Computed values

* Tl3ScS3 [P21/m]: r²SCAN+rVV10 formation energy from the elements -1.1 eV atom⁻¹
* Rh0.767Co0.233Al [Pm-3m], randomly mixed alloy: r2SCAN formation energy from the elements -1.0 eV atom⁻¹
* C8H7CdFO6 [P-1]: r²SCAN+rVV10 formation energy from the elements -0.7 eV atom⁻¹
* monoclinic barium iridate [C2/m]: r2SCAN formation energy from the elements -1.8 eV atom⁻¹
* CrP (chromium phosphide) [Pnma]: r2SCAN formation energy from the elements -0.6 eV atom⁻¹; vs expt.: formation enthalpy = -124.2 kJ/mol, or -0.6434 eV/atom (298.15 K, chemical vapour transport equilibria)
* Zr3C2N [P-3m1]: r2SCAN formation energy from the elements -1.4 eV atom⁻¹
* Ta0.25Ti0.75Fe2 [P63/mmc], randomly mixed alloy: r2SCAN formation energy from the elements -0.2 eV atom⁻¹
* benitoite-type SnBaSi3O9: r2SCAN formation energy from the elements -2.9 eV atom⁻¹
* Ru2BiO6 [P-31m]: r2SCAN formation energy from the elements -1.2 eV atom⁻¹
* Ru0.267Ge0.733Te [R3m], randomly mixed alloy: r²SCAN+rVV10 (remark: The cell didn't keep the structure that is given, since its atoms moved up to 1.8 Å from their sites and it was strained by 5%, so its values are those of a distorted form) formation energy from the elements 0.1 eV atom⁻¹
* Al4NiLa2Ge2 [I4/mmm]: r2SCAN formation energy from the elements -0.7 eV atom⁻¹
* GaSr2SbO6 [Fm-3m]: r2SCAN formation energy from the elements -2.5 eV atom⁻¹
* AsP3 [Pm]: r²SCAN+rVV10 formation energy from the elements 0.1 eV atom⁻¹
* C4H8CaO10P2 [P2/c]: r²SCAN+rVV10 formation energy from the elements -1.4 eV atom⁻¹
* RuYLa [I4mm]: r²SCAN+rVV10 formation energy from the elements -0.2 eV atom⁻¹
* MnRh0.75Ir0.25 [Pm-3m], randomly mixed alloy: r2SCAN formation energy from the elements -0.4 eV atom⁻¹
* ordered InAs0.5P0.5 [I-42d]: r²SCAN+rVV10 formation energy from the elements -0.4 eV atom⁻¹
* Zr0.762Ti0.238Te2 [P-3m1], random alloy: r²SCAN+rVV10 formation energy from the elements -1.0 eV atom⁻¹
* ScAg2Au2 [I4/m], randomly mixed alloy: r2SCAN formation energy from the elements -0.4 eV atom⁻¹
* LaSc0.375V0.625O3 [P21/c], randomly mixed alloy: r²SCAN+U formation energy from the elements -3.5 eV atom⁻¹
* BaMg(CO3)2 (barium magnesium carbonate) [R-3m]: r2SCAN formation energy from the elements -2.3 eV atom⁻¹; vs expt.: formation enthalpy = -2351 kJ/mol, or -2.437 eV/atom (powder, 298.15 K, temperature dependence of the solubility product)
* Mn3O5 [P-1]: r2SCAN formation energy from the elements -2.0 eV atom⁻¹
* Sc0.75In1.25O3 [Ia-3], randomly mixed alloy: r2SCAN formation energy from the elements -2.6 eV atom⁻¹
* FeMnTe2 [P-4m2]: r²SCAN+rVV10 formation energy from the elements -0.3 eV atom⁻¹